{"formula": "ilmenite-type MnGeO3", "sg": "R-3", "case": "at 10 gigapascals", "xc": "HSE06", "computed smallest direct gap [eV]": 3.839, "largest spin moment on one atom [μB]": 4.541, "expt.": "MnGeO3 (R-3) at ambient pressure: ordered moment 4.6 μB (for Mn, 4.2 K, time-of-flight neutron powder diffraction)"}
{"formula": "WS2", "sg": "P63/mmc", "case": "biaxially strained by -2% in the (0001) plane", "xc": "PBE0", "computed band gap [eV]": 2.14, "expt.": "WS2 (layered van der Waals crystal, P63/mmc): band gap 1.4 eV (300 K, ionic liquid-gated ambipolar transistor transfer curves)"}
{"formula": "InGa2AlO6", "sg": "R3", "case": "-2.25% uniaxial strain along [1-100]", "xc": "PBE+D3(BJ)", "mean electron effective mass [electron masses]": 0.26}
{"formula": "CaPbTi2O6", "sg": "P4mm", "xc": "PBEsol", "hole mass (harmonic mean over directions) [m_e]": 0.798}
{"formula": "InAl2As2Sb", "sg": "Imm2", "case": "ε = -3% along [001], all other strain components zero", "xc": "r²SCAN", "mean distance to the nearest neighbour [Å]": 2.519, "shortest distance from In to its first shell of neighbours [Å]": 2.612, "longest distance from In to its first shell of neighbours [Å]": 2.741}
{"formula": "MgZnO2", "sg": "Pm", "case": "biaxially strained by -2% in the (010) plane", "xc": "PET-OMat-S (machine-learned potential)", "energy relative to the unstrained cell [meV/atom]": 5.121, "mean in-plane stress, positive in tension [GPa]": -3.192}
{"formula": "YScAlN3", "sg": "P3m1", "xc": "r²SCAN", "mean electron effective mass [electron masses]": 0.31}
{"formula": "Nb5As6", "sg": "P63/mcm", "xc": "PET-OMat-S (machine-learned potential)", "lowest optical phonon at the zone centre (negative if imaginary) [cm⁻¹]": -74.44}